DFT results

r2SCAN, from the optical spectrum gives VRe (No. 221) a plasma energy of the free electrons of 5.47 eV.
r2SCAN, from the optical spectrum predicts that Cu5Be5Zn2 (No. 99) has a plasma energy of the free electrons of 8.53 eV.
r2SCAN, from the optical spectrum gives NiVTeBr2 (No. 164) (wavelength: 555, thickness: 200) a plasma energy of the free electrons of 2.28 eV.
r2SCAN, from the optical spectrum gives Ca2LaIr (No. 62) a plasma energy of the free electrons of 1.76 eV.
r2SCAN, from the optical spectrum gives Ca2LuSe2S (No. 164) a plasma energy of the free electrons of 3.51 eV.
r2SCAN, from the optical spectrum predicts that V3RhN (No. 221) has a plasma energy of the free electrons of 3.88 eV.
r2SCAN, from the optical spectrum gives NbSe4 (No. 124) a plasma energy of the free electrons of 2.84 eV.
r2SCAN, from the optical spectrum gives Li2Hf6CON6 (No. 225) a plasma energy of the free electrons of 5.14 eV.
r2SCAN+rVV10, from the optical spectrum gives ZrTiN2 (No. 166) a plasma energy of the free electrons of 7.56 eV.
r2SCAN+D4, from the optical spectrum gives LiY2NCl2 (No. 164) a plasma energy of the free electrons of 2.64 eV.
r2SCAN, from the optical spectrum gives LiZnGa (P63/mmc) a plasma energy of the free electrons of 7.07 eV.
r2SCAN, from the optical spectrum gives ZnSe (Fm-3m) a plasma energy of the free electrons of 2.37 eV.
r2SCAN, from the optical spectrum gives LiSc2HfO2N2 (Pmmm) a plasma energy of the free electrons of 4.76 eV.
r2SCAN, from the optical spectrum predicts that Ca4GaSn3 (Pmm2) has a plasma energy of the free electrons of 2.38 eV.
PBEsol, from the optical spectrum predicts that Al20Si4P15 (Pmma) (wavelength: 555, thickness: 200) has a plasma energy of the free electrons of 2.40 eV.
r2SCAN, from the optical spectrum gives ScTiN2 (Fd-3m) a plasma energy of the free electrons of 5.04 eV.
r2SCAN, from the optical spectrum predicts that LuPtSn (No. 216) has a plasma energy of the free electrons of 4.45 eV.
r2SCAN, from the optical spectrum gives BaNbO3 (No. 194) a plasma energy of the free electrons of 2.13 eV.
r2SCAN, from the optical spectrum predicts that orthorhombic rhenium dioxide (wavelength: 1550, thickness: 10) has a plasma energy of the free electrons of 3.24 eV.
Measurements on HfN (Fm-3m) find a plasma energy of 8.09 eV (film, 295 K, Drude-Lorentz fit to published optical spectra). r2SCAN, from the optical spectrum gives HfN (hafnium nitride) (No. 194) a plasma energy of the free electrons of 4.19 eV.
r2SCAN, from the optical spectrum predicts that KCaTa2O6 (No. 31) has a plasma energy of the free electrons of 3.68 eV.
r2SCAN, from the optical spectrum predicts that La2Ge3Te5Se5 (Pmn21) (wavelength: 633, thickness: 10) has a plasma energy of the free electrons of 5.22 eV.
r2SCAN, from the optical spectrum predicts that Bi2In2Ga3SnO11 (No. 156) has a plasma energy of the free electrons of 3.51 eV.
r2SCAN, from the optical spectrum gives KSrLa3Te10 (No. 107) a plasma energy of the free electrons of 4.78 eV.
r2SCAN+rVV10, from the optical spectrum gives Zr2AlSi (No. 38) a plasma energy of the free electrons of 3.82 eV.
r2SCAN, from the optical spectrum gives rock-salt lanthanum monotelluride a plasma energy of the free electrons of 4.95 eV.
r2SCAN, from the optical spectrum predicts that KPo4Te3 (No. 166) has a plasma energy of the free electrons of 1.91 eV.
r2SCAN, from the optical spectrum gives InGaVO4 (No. 160) a plasma energy of the free electrons of 3.14 eV.
r2SCAN, from the optical spectrum gives Pd5Cu5B2 (No. 216) a plasma energy of the free electrons of 3.15 eV.
r2SCAN, from the optical spectrum gives TiTa5C6 (C2/m) a plasma energy of the free electrons of 7.20 eV.
r2SCAN, from the optical spectrum predicts that Cu2MgS3 (No. 9) has a plasma energy of the free electrons of 2.69 eV.
r2SCAN, from the optical spectrum predicts that SrIn4O6 (No. 63) has a plasma energy of the free electrons of 2.60 eV.